Calculated properties

At the DFT (LDA) level, a (10-10) slab of ThPH [P63/mmc] shows a surface energy of 1.35 J/m2.
According to r²SCAN+rVV10, BiInNbTe5 [P3] has a volume of 32.8 Å³/atom.
At the hybrid DFT (HSE06) level, K2Ru2O3(PO4)2 [R32] shows a calculated least direct gap of 2.21 eV, a density of 3.61 g/cm³ and an energy above competing phases of 41 meV/atom.
At the DFT (r2SCAN) level, Mg2ZrO4 [P-4m2] shows a density of 4.21 g/cm³, an energy above competing phases of 58 meV/atom and a cohesive energy of 6.17 eV/atom.
According to r²SCAN+U, Ni2Sc2O5 [Cmcm] has a net moment of 0.00 μB/atom.
At the DFT (r2SCAN) level, InTaO [Cm] shows a calculated band gap of 0.00 eV.
According to r²SCAN+DMFT at 600 K with U = 6.1 eV, paramagnetic, VO [Pm-3m] (u: 6.1, double counting: following, bands: r2scan, kelvin: 600) has a paramagnet's gap by DMFT of 0.0 eV, a paramagnet's largest lasting local moment along one axis by DMFT of 0.35 μB and a largest instantaneous local moment along one axis by DMFT of 1.76 μB.
According to DFT (r2SCAN), Cu2ZrRuO6 [P21] has a volume of 11.2 Å³/atom.
According to the learned potential PET-MAD, at its own relaxed structure and not DFT's, WN2 (tungsten dinitride) [P-6m2] has a volume in a learned potential, at its own relaxed structure of 9.52 Å³ per atom, a formation energy in a learned potential, at its own relaxed structures of -0.329 eV per atom and an energy above rivals in a learned potential, at its own relaxed structures of 81 meV per atom. Experimentally, WN2 (R-3m) has a volume of 13.18 Å³/atom (diffraction).
At the G0W0 with the Bethe-Salpeter equation (from r²SCAN) level, CsTiF5 [Pnma] shows a calculated optical gap by G0W0 and the Bethe-Salpeter equation of 5.76 eV, an energy of the lowest direct exciton by G0W0 and the Bethe-Salpeter equation of 5.76 eV and a calculated binding energy of the exciton that the optical gap counts of 2.99 eV.
According to r²SCAN+U, ZnMnO2 [P3m1] has a density of 5.04 g/cm³ and an energy above competing phases of 13 meV/atom.
At the r²SCAN+rVV10 level, a (103) slab of Cs8CrAs14O4 [C2] (spin-paired calculation) shows a surface energy of 0.20 J/m2.
At the r²SCAN with the coupling to phonons level, L12 ScRh3 shows a Sommerfeld coefficient γ in r2SCAN of 12.78 mJ/(mol K²).
At the r²SCAN+U level, Mo3O5 [C2/m] shows a volume of 12.7 Å³/atom.
According to DFT (r2SCAN), Ge3Se4 [P-1] has an energy of formation of -0.28 eV/atom.
According to r²SCAN+rVV10, wurtzite-derived Mg2SbN3 has an energy of formation of -0.58 eV/atom.
At the DFT (r2SCAN) level, Ti3W6Co [P4/mmm] shows a bulk modulus of 229 GPa.
According to G₀W₀@r²SCAN, BaHfSe3 [Pnma] (start: r²SCAN) has a least direct gap by G0W0 from r2SCAN of 1.52 eV and an excess of the least direct gap over the band gap by G0W0 from r2SCAN of 0.00 eV.
According to r²SCAN+rVV10, SrAg3GaSe4 [Fdd2] has an energy of formation of -0.77 eV/atom.
At the DFT (r2SCAN) level, Nb2W3Mo4 [P-3m1] shows a density of 12.80 g/cm³, an energy above competing phases of -1 meV/atom, a cohesive energy of 6.68 eV/atom and a states at Fermi level of 0.43 per eV per atom.
At the r²SCAN+rVV10 level, CuZnCoFeS4 [P2221] shows a net moment of 0.00 μB/atom.
At the DFT (r2SCAN) level, Fe2Rh3Si [P-3m1] shows a net moment of 1.37 μB/atom.
At the DFT (r2SCAN) level, MoMn3Al2C2 [P3m1] shows a volume of 11.8 Å³/atom.
At the DFT (r2SCAN) level, LuCoIn2 [Cmcm] shows a net moment of 0.00 μB/atom.